Calculated properties

formula & space group & system & functional & remark & result & experiment \\
\hline
AuIn$_3$ & P4/mmm, no. 123 & - & PBE & - & cell volume per atom 24.7 Å3/atom & - \\
NbAsF & Cmmm & - & PBEsol & - & cell volume per atom 16.7 Å3/atom & - \\
zirconium germanate (ZrGeO$_4$) & P2$_1$, no. 4 & - & PBE & - & theoretical energy gap 2.96 eV & - \\
ordered PbSe$_{0.5}$Te$_{0.5}$ & R$\bar{3}$m, no. 166 & pressurized to 2 GPa & AM05 & - & cell volume per atom 30.5 Å3/atom & - \\
Sn$_6$S$_3$Se$_2$Te & P4/mmm, no. 123 & - & PBE & - & cell volume per atom 27.4 Å3/atom & - \\
ordered WSe$_{0.5}$Te$_{1.5}$ & P3m1, no. 156 & -2.4% biaxial strain parallel to (0001) & HSE06@PBE & - & theoretical energy gap 1.11 eV & - \\
CdGa2S4 & Fd-3m & - & PBEsol & without LO-TO splitting & ω$_{max}$(Γ) 391 cm-1 & CdGa2S4 (I-4): highest zone-centre phonon 363 cm⁻¹ (single crystal, room-temperature Raman) \\
FeZnSSe & Cm, no. 8 & +0.8% biaxial strain parallel to (001) & PBE & doubtful & DOS near E$_F$ (about ±0.4 eV) 0.688 states/eV per atom & - \\
Pt3Hg & Pm-3m & +1.6% biaxial strain in the (111) plane, other dimensions held & r2SCAN & - & min. optical phonon freq. at Γ (imag. as negative) 84.33 cm-1 & - \\
SnSi$_5$C$_6$ & Pm, no. 6 & +0.75% biaxial strain parallel to (001) & GFN1-xTB (tight binding) & - & conduction-band effective mass 0.43 mₑ & - \\
AlB2-type chromium diboride & - & - & AM05 & - & DOS near E$_F$ (about ±0.2 eV) 0.785 states/eV per atom; mean carrier speed at the Fermi energy 2.948 10⁵ m/s; spin polarisation of the electronic states near the Fermi level 30.35 %; maximum local spin moment 0.235 μB & ordered moment 0.5 μB (hexagonal C32 (AlB2-type), single crystal, for Cr, neutron scattering) \\
iron (Fe) & I4/mmm, no. 139 & +2% biaxial strain parallel to (001) & PBE & - & magnetic moment 0.00 μB/atom & Fe (bct, I4/mmm): saturation moment per atom 2.2 μB (40 K, 0.8 nm film on MgO(001), Au capped, polarised neutron reflection) \\
low-cristobalite gallium phosphate & - & - & PBE & - & density 3.033 g/cc; mean nearest-neighbour distance 1.595 Å; a 7.128 Å; lattice parameter b 7.157 Å; unit-cell edge length c 7.069 Å; minimum pair distance r$_{min}$ around Ga sites 1.840 Å & density 3.26 g/cm³ (orthorhombic (pseudotetragonal), metastable modification, X-ray density), a = 6.967, b = 6.967, c = 6.866 Å (diffraction, on the paper's own axes) \\
NbRu$_2$Ti & Fm$\bar{3}$m, no. 225 & - & PET-MAD-S 1.6 (machine-learned potential) & without LO-TO splitting & ω$_{max}$(Γ) 247 cm-1 & - \\
FeCoW$_2$O$_8$ & P2, no. 3 & +1% biaxial strain parallel to (001) & PBE & - & a 4.747 Å; lattice parameter b 5.794 Å; unit-cell edge length c 4.933 Å; density 7.470 g/cc; mean nearest-neighbour distance 1.905 Å; smallest first-neighbour distance of cobalt 2.073 Å & - \\
MoAl$_3$ & P4/mmm, no. 123 & lattice fixed to that of CoAl$_3$ & r2SCAN & - & mean nearest-neighbour distance 2.669 Å; average nearest-neighbor distance at the 12-coordinate Mo site 2.698 Å & - \\